Task: estimate the BLYP result for magnesium thiogallate (MgGa2S4) [C2/c].
Answer: high-frequency dielectric constant ε_∞ 5.55

Experimentally, V2O3 (R-3c) has a volume of 9.86 Å³/atom (diffraction).
Task: estimate the SCAN result for corundum-type V2O3 [R-3c].
Answer: cell volume per atom 10.0 Å³ per atom

Measurements on InF3 (R-3c) find a band gap of 8.2 eV.
Q: What does r2SCAN give for indium fluoride (InF3) [R-3c]?
A: The computed electronic band gap is 5.11 eV.

In experiments on Re2O7 (P212121), the volume is 14.38 Å³/atom (diffraction).
Task: estimate the PET-OMat (a learned potential that was trained on PBE), at its own relaxed structure and not DFT's result for rhenium heptoxide (Re2O7) [P212121].
Answer: cell volume per atom 16.6 Å³ per atom

In the lab, Zr2Ni (I4/mcm) shows a C33 of 144.8 GPa (single crystal, 293 K), a C44 of 23.99 GPa (single crystal, 293 K) and a C66 of 9.66 GPa (single crystal, 293 K).
Task: estimate the RPBE result for C16 Zr2Ni [I4/mcm].
Answer: elastic stiffness c33 148 GPa, elastic stiffness c44 21.2 GPa and elastic stiffness c66 6.5 GPa

In the lab, AuSrSi3 (I4mm) shows a = 4.409, c = 9.947 Å.
Task: estimate the MS2 result for AuSrSi3 [I4mm].
Answer: lattice parameter along the a axis 4.414 Å and lattice parameter c 9.801 Å

Q: What does r²SCAN0 give for CZTS (Cu2ZnSnS4) [I-4]?
A: The computed electronic band gap is 2.41 eV.

Experiment gives VCl3 (R-3) a volume of 22.62 Å³/atom (diffraction).
Task: estimate the revPBE result for VCl3 [R-3] (remark: it relaxed far from the starting structure).
Answer: cell volume per atom 34.5 Å³ per atom

Experiment gives Rh2FeSn (I4/mmm) a = 4.15, c = 6.91 Å.
Q: What does optB86b-vdW give for Rh2FeSn [I4/mmm]?
A: The lattice parameter along the a axis is 4.113 Å and the lattice parameter c is 7.049 Å.

Experiment gives NaF (Fm-3m) a band gap of 11.9 eV.
Task: estimate the B3LYP result for villiaumite (sodium fluoride).
Answer: computed electronic band gap 8.65 eV

Task: estimate the CAM-B3LYP result for Zn2MoO7Se [P21] (using the r²SCAN-relaxed structure).
Answer: computed smallest direct band-gap energy E_g,dir 8.45 eV

Experimentally, Ga2Au (Fm-3m) has a volume of 18.57 Å³/atom (diffraction).
Q: What does PBEsol give for fluorite-type Ga2Au?
A: The cell volume per atom is 18.8 Å³ per atom.

In the lab, PbO2 (P42/mnm) shows a volume of 13.88 Å³/atom (diffraction).
Q: What does PET-OMATPES (a learned potential that was trained on r²SCAN), at its own relaxed structure and not DFT's give for beta-lead dioxide?
A: The cell volume per atom is 14.2 Å³ per atom.

Task: estimate the TASK result for V4AlS8 [F-43m] (using the r²SCAN-relaxed structure).
Answer: computed electronic band gap 0.00 eV

Q: What does HSE06 give for Tl2SnS3 [C2/m]?
A: The formation energy is -0.44 eV atom⁻¹.

Measurements on BiVO4 (I41/amd) find a = 7.3, c = 6.457 Å (powder).
Task: estimate the PBE+U result for zircon-type BVO.
Answer: lattice parameter along the a axis 7.399 Å and lattice parameter c 6.482 Å

Task: estimate the LAK result for FeCr2O4 [Fd-3m].
Answer: Fe spin moment 3.32 Bohr magnetons and Cr spin moment 2.48 Bohr magnetons

When CdTe (F-43m) is measured, the band gap is 1.45 eV (cubic).
Task: estimate the G0W0 from HSE06 result for zinc-blende CdTe [F-43m] (on the r2SCAN+rVV10 structure).
Answer: computed electronic band gap 1.97 eV

When BaSnS2 (P21/c) is measured, the band gap is 2.4 eV (monoclinic).
Task: estimate the r²SCAN+rVV10 result for BaSnS2 [P21/c].
Answer: computed smallest direct band-gap energy E_g,dir 2.16 eV

Task: estimate the r2SCAN result for CdEuGeS4 [Ama2].
Answer: cohesive energy 3.84 eV atom⁻¹

In the lab, TiO2 (P42/mnm) shows an electronic permittivity of 7.37 (rutile, weighted mean over directions).
Q: What does r²SCAN with independent particles and r²SCAN's gap give for rutile titanium dioxide [P42/mnm] (using the r²SCAN-relaxed structure)?
A: The high-frequency dielectric constant ε_∞ is 7.01.

Task: estimate the LDA result for PbLi2GeS4 [I-42m].
Answer: cell volume per atom 19.6 Å³ per atom

Measurements on BaF2 (Fm-3m) find an electronic permittivity of 2.16.
Q: What does r²SCAN+D3 give for cubic BaF2 [Fm-3m]?
A: The high-frequency dielectric constant ε_∞ is 2.28.

Experiment gives Cd (P63/mmc) a C33 of 51.3 GPa (hcp, single crystal), a C44 of 18.5 GPa (hcp, single crystal) and a C66 of 38 GPa (single crystal).
Task: estimate the vdW-DF-cx result for hcp Cd [P63/mmc].
Answer: elastic stiffness c33 54.4 GPa, elastic stiffness c44 17.4 GPa and elastic stiffness c66 38.3 GPa